Ba1 S4 Sn1 Zn1 in Fdd2 by r²SCAN => magnetization M 0.0 μB/atom
Ca3MoO6 in P21/c, (100) surface by r²SCAN => surface formation energy 1.0 J m-2
NaGeTe2 in P-1 by r2SCAN+rVV10 => volume per atom 32 Å³ per atom
chalcopyrite ZnSnAs2 in I-42d, (101) surface by r2SCAN+rVV10 (remark: may be polar) => surface formation energy 0.9 J m-2
Ge4 O9 Ra1 in P321 by r²SCAN => volume per atom 14 Å³ per atom
Ho8Cu8HgPb7 in Fmm2 by r²SCAN => ρ_calc 10.99 g/cm^3, ΔE vs. competing phases 96 meV per atom, Fermi-level density of states 0.43 per eV per atom
Cu3 Rb1 Se4 Ti1 in P-43m by r2SCAN+rVV10 => magnetization M 0.0 μB/atom
Ba3Ir(CN)3 in P63/m, (12-30) surface by r²SCAN => surface formation energy 0.5 J m-2
Nb3Au in Pm-3n, (211) surface by r²SCAN (remark: on (211), next to Nb) => ΔE‡_diss(CH4*, r²SCAN) 0.49 eV, ΔE‡_diss from CH4(g) (r²SCAN) 0.165 eV, EFS(CH4 dissociation, adjacent fragments, r²SCAN) -0.93 eV, CH4 dissociation TS energy (r2SCAN) 0.16 eV
Pd13Ge2 in P-1, (023) surface by RPBE => surface formation energy 1.0 J m-2
NiAs-type MgTe in P63/mmc, substitutional Sb on the Mg site (SbMg) by the study of a defect (r2SCAN+rVV10, against HSE06's band edges) => formation energy of the defect with the Fermi level at mid-gap, under growth conditions that favour it 0.49 eV
Ba1 Pd3 Tl2 in P6mm by r²SCAN => shear modulus 32 GPa, elastic modulus (E) 84 GPa
monoclinic MoO2 in P21/c, (010) surface by r²SCAN => surface formation energy 1.7 J m-2
Be15 Cu1 S16 in I-42m by r²SCAN => volume per atom 15 Å³ per atom
Pb1 S2 in P63mc by vdW-DF-cx => magnetization M 0.0 μB/atom
monoclinic HfO2 in P21/c by r2SCAN0 => volume per atom 11 Å³ per atom [measured: volume 11.53 Å³/atom (diffraction)]
double perovskite NiMnSc2O6 by r2SCAN+U+rVV10 => bulk elastic modulus 208 GPa
As1 Cu1 In2 Te2 in I-4m2 by DD-RSH-CAM => calculated band gap energy Eg from DD-RSH-CAM 1.01 eV
Mg2Si in Fm-3m by r2SCANh => volume per atom 21 Å³ per atom [measured: volume 21.34 Å³/atom (diffraction)]
(010) Ag2 Ge1 Se4 Sr1 surface in I222 by r2SCAN+rVV10 => ionization energy 5.3 eV
BaCo2(PO4)2 in P-3 by r2SCAN+U => shear modulus 21 GPa, elastic modulus (E) 58 GPa
As1 La36 O72 W5 in P-1 by r²SCAN => calculated band gap 0.1 eV
Ba1 Be2 N2 in I4/mcm by r2SCAN+rVV10 => magnetization M 0.0 μB/atom
Cu8HgBe15Ga8Te32 in P-4 by HSEsol => magnetization M 0.0 μB/atom
(101) As2 Ir2 La1 surface in P4/nmm by r2SCAN+rVV10 => surface formation energy 1.3 J m-2
Co6 Fe1 in C2/m by r²SCAN => largest atomic magnetic moment 2.96 μB, magnetic polarization J 2.15 T, magnitude of the spin polarization at the Fermi level 69 %, FM stabilisation energy against the most favourable competing order 174 meV per magnetic atom
Co2 Ge4 Y3 in C2/m by r²SCAN => ΔEf -0.7 eV per atom
Cu1 K2 Nb1 Se4 in Fddd by DD-RSH-CAM with spin-orbit coupling => calculated band gap 3.2 eV
Fe53 Rh1 in R32 by r²SCAN => largest atomic magnetic moment 2.99 μB, magnetic polarization J 2.60 T, magnitude of the spin polarization at the Fermi level 68 %, FM stabilisation energy against the most favourable competing order 40 meV per magnetic atom
Cs2Zn3SnP4 in Ibam by r2SCAN+rVV10 => electron DOS mass 0.47 m₀, hole density-of-states effective mass 1.09 m₀, smallest vertical gap to the next band up among states near the conduction band edge 1.03 eV, minimum directional electron effective mass 0.18 m₀, effective electron mass mn* in the direction of largest mass 4.33 m₀, splitting between the spin-up and spin-down conduction band minima 0.00 eV
In1 Te8 Zr4 in R-3m by r2SCAN+rVV10 => bulk elastic modulus 24 GPa
(001) Ho1 Rh4 Si2 surface in Pnma by r²SCAN => WF 4.1 eV